DFT results

| crystal | space group | functional | result | experiment |
|---|---|---|---|---|
| VSn2F6 | C2/c | r2SCAN+U | mean-field critical temperature 53 K; TCW -53 K; magnon bandwidth 9.1 meV; largest spin-wave velocity 3.7 km s⁻¹; velocity of the slowest spin waves 0.13 km s⁻¹ | - |
| Ga2In5Mg2 | P-1 | r²SCAN | nearest-neighbour In–Ga distance 2.86 Å; nearest-neighbour Mg–Ga distance 2.87 Å | - |
| Mn3Cr2TiP6O24 | P1 | r2SCAN+U shifted to the HSE06 gap | theoretical onset energy in excess of the band gap Eg 0.03 eV; direct-transition absorption onset at α = 10 × 10⁴ cm⁻¹ 2.76 eV; linear absorption coefficient (direct transitions, 589 nm) 0.030 per μm; ideal solar cell efficiency η (thickness L = 0.5 μm, direct absorption) 25.9 % | - |
| Zn12Dy | I4/mmm | r²SCAN | dysprosium 5d density of states at the Fermi energy per eV per dysprosium atom 0.51; zinc 3d density of states at the Fermi energy per eV per zinc atom 0.005 | - |
| Al2Pd | Pnma | r²SCAN | average QTAIM atomic volume of Pd 27.6 Å^3; average QTAIM atomic volume of Al 8.6 Å^3 | - |
| Tm2OsB6 | Pbam | r²SCAN | mean imaginary dielectric constant ε₂ due to interband transitions at wavelengths of 800 to 2500 nm 11 | - |
| BaMg6Au4 | P-6m2 | r²SCAN | Im ε_inter at ħω = 3 eV 5.1; Im ε_inter at ħω = 5 eV 3.9 | - |
| CuFeO5P | Pnma | r2SCAN+U shifted to the HSE06 gap | direct-transition absorption onset at α = 1 × 10⁴ cm⁻¹ 3.77 eV; theoretical onset energy in excess of the band gap Eg 0.35 eV; direct-transition absorption onset at α = 10 × 10⁴ cm⁻¹ 4.41 eV; linear absorption coefficient (direct transitions, 589 nm) 0.00 per μm; ideal solar cell efficiency η (thickness L = 0.5 μm, direct absorption) 0.5 % | - |
| TaZrInO6 | P-31c | r²SCAN | nearest-neighbour Ta–O distance 1.99 Å; nearest-neighbour Zr–O distance 2.10 Å; nearest-neighbour In–O distance 2.21 Å | - |
| Pa3Li4S8 | C2 | r2SCAN shifted to the HSE06 gap | theoretical onset energy in excess of the band gap Eg 0.02 eV; direct-transition absorption onset at α = 10 × 10⁴ cm⁻¹ 2.50 eV; linear absorption coefficient (direct transitions, 589 nm) 3.6 per μm; ideal solar cell efficiency η (thickness L = 0.5 μm, direct absorption) 21.5 % | - |
| Am3CmV4O16 | C222 | r2SCAN shifted to the HSE06 gap | long-wavelength refractive index 2.05; ε∞ 4.19; refractive index at 589 nm 2.10; long-wavelength Δn 0.141; birefringence at a wavelength of 589 nm 0.150; Abbe number (νd) 25 | - |
| ThBa2S4 | Pbam | HSE | theoretical Eg 3.38 eV | - |
| Au11PdBa | C2/m | r²SCAN | electronic density of states at the Fermi level N(EF) 0.28 per eV per atom | - |
| Rh7Tb4Sb6 | Im-3m | r²SCAN | ε′(633 nm) -0.78; imaginary part of the dielectric constant at a wavelength of 633 nm 20 | - |
| Zn2O3H3Cl | Pnma | r²SCAN | me*[001] 0.36 m_0; electron m* (∥ a) 0.37 m_0; electron effective mass along b 0.38 m_0 | - |
| C12H13NO8 | P-1 | r2SCAN+rVV10 | average net Bader charge per C atom 0.60 e; average net Bader charge per H atom 0.30 e; average net Bader charge per O atom -1.24 e; average net Bader charge per N atom -1.13 e | - |
| C8H18N12 | P-1 | HSE | theoretical Eg 4.98 eV | - |
| Ir3Ru | I4/mmm | r²SCAN | elastic tensor component C11 628 GPa; elastic tensor component C12 242 GPa; elastic tensor component C13 241 GPa; elastic tensor component C33 628 GPa; elastic tensor component C44 290 GPa; elastic tensor component C66 292 GPa | - |
| TiHf2As3 | P-3m1 | r²SCAN | DOS at EF with SOC 0.43 per eV per atom | - |
| Nb4C2SbAs | P-6m2 | r²SCAN | electron occupation of the 4d subshell per niobium atom 4.1; mean energy of the filled niobium 4d states measured from the Fermi level -3.58 eV; electron occupation of the 2p subshell per carbon atom 3.2; mean energy of the filled carbon 2p states measured from the Fermi level -4.66 eV; electron occupation of the 5s subshell per antimony atom 1.5; mean energy of the filled antimony 5s states measured from the Fermi level -10.30 eV | - |
| Bi2GaIn2 | Ibam | r2SCAN+rVV10 | Im ε_inter at ħω = 0.5 eV 194; Im ε_inter at ħω = 0.75 eV 108; Im ε_inter at ħω = 1 eV 85; Im ε_inter at ħω = 1.25 eV 67; Im ε_inter at ħω = 1.5 eV 46; Im ε_inter at ħω = 2 eV 26 | - |
| CdLi2SiO4 | Pnma | r²SCAN | volume per atom 11.0 Å³ per atom | volume 11.11 Å³/atom (diffraction) |
| MgBiKSe3 | P2_1/m | r2SCAN+rVV10 | electron occupation of the 3p subshell per potassium atom 6.0; VBM-referenced center of mass of the occupied K 3p partial DOS -13.27 eV; electron occupation of the 6s subshell per bismuth atom 2.0; VBM-referenced center of mass of the occupied Bi 6s partial DOS -9.80 eV; electron occupation of the 6p subshell per bismuth atom 2.3; electron occupation of the 4p subshell per selenium atom 5.0 | - |
| tetragonal double perovskite Sr2CdWO6 | I4/m | HSE | theoretical Eg 4.64 eV | - |
| Bi2AlLa | P6/mmm | r2SCAN+rVV10 | reflectance at 450 nm 51 %; reflectance at 550 nm 51 %; reflectance at 633 nm 55 %; reflectance at 650 nm 55 % | - |
| FeMoNb6 | I4/mmm | r²SCAN | elastic tensor component C11 261 GPa; elastic tensor component C12 162 GPa; elastic tensor component C13 134 GPa; elastic tensor component C33 283 GPa; elastic tensor component C44 54.0 GPa; elastic tensor component C66 71.1 GPa | - |
| Sr4Sn5Si2 | P2/m | r²SCAN | Im ε_inter at ħω = 0.5 eV 43; Im ε_inter at ħω = 0.75 eV 38; Im ε_inter at ħω = 1 eV 28; Im ε_inter at ħω = 1.25 eV 25; Im ε_inter at ħω = 1.5 eV 21; Im ε_inter at ħω = 2 eV 16 | - |
| MnCaP4O12 | C2/c | r2SCAN+U | absolute value of eQV_zz/h at the manganese nucleus 17.6 MHz; maximum manganese nuclear quadrupole resonance (NQR) frequency 5.11 MHz | - |
| C5H3ClCuN2O2 | Pc | r2SCAN+rVV10 | NV (300 K) 1.3e+21 cm⁻³; E(VB) − E(VB−1) in the spin channel of the valence-band maximum 0.01 eV | - |
| ordered Cs2Te0.5Se0.5 | P4/mmm | r2SCAN with spin–orbit coupling | valence-band spin splitting 0.00 meV; α (VB spin splitting) 0.00 eV Å; conduction-band spin splitting Δc 0.00 meV; SOC-induced spin-splitting parameter α (conduction band) 0.00 eV Å | - |
| C13H14FNO2S2Si | P-1 | r2SCAN+rVV10 | electron occupation of the 2p subshell per fluorine atom 5.2; VBM-referenced center of mass of the occupied F 2p partial DOS -5.34 eV | - |
| NiSrP | P6_3/mmc | r²SCAN | ρλ along the worst axis 200 ×10⁻¹⁶ Ω m² | - |